crystal	space group	functional	remark	result	expt.
InScS2	R-3m, #166	r²SCAN	-	volume 23 Å³/atom	-
MoRh2Zn	P4/mmm	HISS	-	calculated band gap 0.0 eV	-
Zr3Ti5N4	Imm2	PET-OMat-S (machine-learned potential)	-	volume 14 Å³/atom	-
Al2GaPAs2	Imm2, #44	PET-OMAD-S (machine-learned potential)	without LO-TO splitting	highest zone-center phonon 417 cm-1	-
ZrIr2Zn	P4/mmm	HSE06	-	lowest optical phonon at the zone centre (negative if imaginary) 134.2 cm⁻¹	-
ZnBa2O3	Immm, #71	r2SCAN+D3(BJ)	without LO-TO splitting	highest zone-center phonon 429 cm-1	-
GaBaPO	P3m1, #156	HSE06	-	calculated smallest direct gap 2.488 eV	-
Li2NaAuO	P4/mmm	PBEsol	-	formation energy -1.0 eV/atom	-
SnSi3Ge2N8	Pm, #6	PBEsol	-	mean electronic relative permittivity 4.986; long-wavelength refractive index (mean over directions) 2.233	-
lithium aluminum selenide	R-3m, #166	BEEF-vdW	-	lowest optical phonon at the zone centre (negative if imaginary) 100.1 cm⁻¹	-
full-Heusler Fe2TiGe	-	BEEF-vdW	-	formation energy -0.5 eV/atom	-
silver nitrate	R-3c, #167	HSE06	-	volume 14 Å³/atom	AgNO3 (Pbca): volume = 12.97 Å³/atom (diffraction)